Computed values

r2SCAN predicts that the tungsten ruthenium oxide WRuO₄ in Cmmm, no. 65 (+2% biaxial strain in the (010) plane) has a volume per atom of 11 Å3/atom.

MACE-MPA-0 (machine-learned potential) gives CaAg₂GeO₄ in I4̄2m, no. 121 a volume per atom of 16 Å3/atom.

PBEsol gives the Mn-Ni-Pt compound MnNi₆Pt in P4/mmm, no. 123 (remark: doubtful) a net magnetization of 0.8 μB per atom.

PBE gives the gallium aluminum arsenide GaAlAs₂ in P3m1, no. 156 (P3m1 order with 50% unlike pairs) a relative energy vs. the P3m1 ordering with 17% heteroatomic pairs of 1.162 meV/atom.

WC predicts that the tantalum nickel silicide TaNiSi₄ in R3̄m, no. 166 (remark: doubtful: it includes the strain energy of another functional's geometry) has a ΔE_f of -0.3 eV per atom.

PBEsol gives the strontium zinc arsenide SrZn₂As₂ in P4/nmm, no. 129 an average DOS within approximately ±0.2 eV of the Fermi level of 0.256 states/eV per atom.

PET-OMat-S (machine-learned potential) gives the Li-Mn-Bi compound LiMnBi₂ in P4/nmm, no. 129 (remark: not the ground state) a ΔE_f of 0.1 eV per atom.

PBE+D3(BJ) gives VWS₂Se₂ in P6̄m2, no. 187 (at 2 GPa) a computed electronic band gap of 0.0 eV.

LDA predicts that ZrSiC₂ in P6₃mc, no. 186 has a harmonic average of the effective mass of holes over crystal directions of 0.185 mₑ.

PBEsol predicts that Nb2SnO6 in P-3m1 (on the lattice of Nb2TiO6) has an average distance from each atom to its closest neighbor of 2.032 Å and an average distance from the Sn site to its 8 nearest neighbors of 2.205 Å.

PET-OMAD-S+D3(BJ) (machine-learned potential) predicts that MgCdPI in P3m1, no. 156 (+1% biaxial strain in the (0001) plane, other dimensions held) has a strain energy of 2.032 meV/atom and a mean in-plane stress (negative in compression) of 1.103 GPa.

MEAM (force field) predicts that hcp magnesium (+3% biaxial strain in the (10-10) plane) (remark: without LO-TO splitting) has a maximum zone-center phonon frequency (no LO-TO splitting) of 220 cm⁻¹. Experimentally, unstrained Mg (hcp, P63/mmc) has a highest zone-centre phonon of 7.23 THz (290 K, Γ3+ mode, from force-constant fit to measured phonon data).

Stillinger-Weber (force field) gives zinc selenide in R3m, no. 160 (+0.5% biaxial strain in the (0001) plane) a volume per atom of 23 Å3/atom. Measurements on unstrained ZnSe (F-43m) find a volume of 22.55 Å³/atom (diffraction).

r2SCAN predicts that NaBiZr2O6 in R3 (+2% biaxial strain in the (10-10) plane, other dimensions held) has a lowest zone-centre optic mode frequency (negative when imaginary) of 88.01 cm⁻¹, a one-third of the trace of the high-frequency dielectric tensor of 4.650 and a static refractive index n(0) averaged over directions of 2.156.

SevenNet-l3i5 (machine-learned potential) gives corundum-type In2O3 in R-3c a volume per atom of 13 Å3/atom. When it is measured, the volume is 12.61 Å³/atom (diffraction).

PBE gives Os₄GeSi₃ in R3, no. 146 a harmonic average of the effective mass of holes over crystal directions of 1.219 mₑ.

PBE predicts that the vanadium silver silicide V₃Ag₄Si₆ in I4/mmm, no. 139 has a lattice constant a of 3.662 Å and a unit-cell edge length c of 29.52 Å.

PBEsol predicts that the scandium indium gallium nitride ScInGaN₃ in P3m1, no. 156 has a harmonic average of the effective mass of holes over crystal directions of 0.672 mₑ, a VRH shear modulus G of 104.8 GPa, an E_VRH of 268.3 GPa, a C11 of 374.3 GPa and a C12 of 140.5 GPa.

optB88-vdW gives WMo3S8 in Imm2 (-1% biaxial strain in the (010) plane) a computed electronic band gap of 1.0 eV.

HSE06 predicts that a 2D slab of GeBi₂Te₄ (remark: doubtful) has an ionization potential of 5.5 eV.

PET-OMat-S (machine-learned potential) predicts that ZnLa₂P₂Te in P6̄m2, no. 187 has a volume per atom of 34 Å3/atom.

PBEsol predicts that alpha-quartz SiO2 in P3121 (-2% biaxial strain in the (0001) plane) has a volume per atom of 12 Å3/atom. In experiments on unstrained SiO2 (P3221), the volume is 12.54 Å³/atom (diffraction).

PBEsol predicts that LaPbAlTiO₆ in P4₂/mmc, no. 131 (-3% biaxial strain in the (001) plane, other dimensions held) (remark: doubtful) has a m_e* of 1.19 mₑ.

PET-MAD-S 1.6 (machine-learned potential) predicts that the tungsten molybdenum oxide W₂MoO₉ in Cmmm, no. 65 (+2% biaxial strain in the (001) plane) has a volume per atom of 15 Å3/atom.

PET-MAD-S 1.6 (machine-learned potential) predicts that SiGe in P6₃/mmc, no. 194 has a volume per atom of 18 Å3/atom.

HSE06 gives PtNF in P3m1, no. 156 (at 2 GPa) a computed electronic band gap of 1.5 eV.

PBEsol predicts that the cadmium zinc oxide CdZnO₂ in P3m1, no. 156 (-2.25% biaxial strain in the (0001) plane) has a volume per atom of 14 Å3/atom.

LDA predicts that θ-alumina has a volume per atom of 9 Å3/atom. In the lab, it shows a volume of 9.37 Å³/atom (diffraction).

PBE gives FeCo2C in Pnma a volume per atom of 9 Å3/atom.

MS2 predicts that Al₃P₂As in P3m1, no. 156 (-0.75% uniaxial strain along [0001]) has a strain energy of 0.592 meV/atom and an applied uniaxial stress (σ > 0 for tension) of -1.165 GPa.

rev-vdW-DF2 gives Ge2BiGaTe5 in P3m1 (-4.5% biaxial strain in the (0001) plane) a strain energy of 29.95 meV/atom and a mean in-plane stress (negative in compression) of -3.656 GPa.

PBEsol predicts that the bismuth osmium oxide Bi₂Os₂O₇ in Fd3̄m, no. 227 has a volume per atom of 13 Å3/atom.